Ba2Pt2SnSbGe4 [Amm2] | HSE12s+SOC | volume per atom: 23 Å3/atom
Sr4Ti3O10 [I4/mmm, tetragonal], ε_biax = -0.5% in the (001) plane | TM | volume per atom: 13 Å3/atom
zinc-blende PbTe [F-43m, cubic] | AFQMC | volume per atom: 47 Å3/atom; vs lab value: PbTe (Fm-3m): volume 33.73 Å³/atom (diffraction)
rock-salt BaO [Fm-3m] | PBEsol | volume per atom: 21 Å3/atom
ordered Y3Zn2Al0.5Ga0.5 [C2/m, monoclinic] | HSE06 | volume per atom: 23 Å3/atom
YScInN3 [Imm2] | PBEsol | volume per atom: 13 Å3/atom
In5AlAs6 [P3m1, trigonal] | PET-MAD-S 1.6+D3(BJ) (machine-learned potential) | volume per atom: 27 Å3/atom
KAgSO4 [I-4, tetragonal] | MACE-MPA-0 (machine-learned potential) | volume per atom: 20 Å3/atom
YSF [Pnma, orthorhombic] | PET-MAD-S 1.6 (machine-learned potential) | volume per atom: 21 Å3/atom; vs lab value: YSF (P63/mmc): volume 19.75 Å³/atom (diffraction)
LaRu2Si2N [I4/mmm] | PBEsol | volume per atom: 16 Å3/atom
HgAlSBr [P3m1, trigonal] | vdW-DF3-opt2 | volume per atom: 27 Å3/atom
zinc-blende Si0.5Ge0.5, ε_biax = +1.5% in the (111) plane | GFN1-xTB (tight binding) | volume per atom: 24 Å3/atom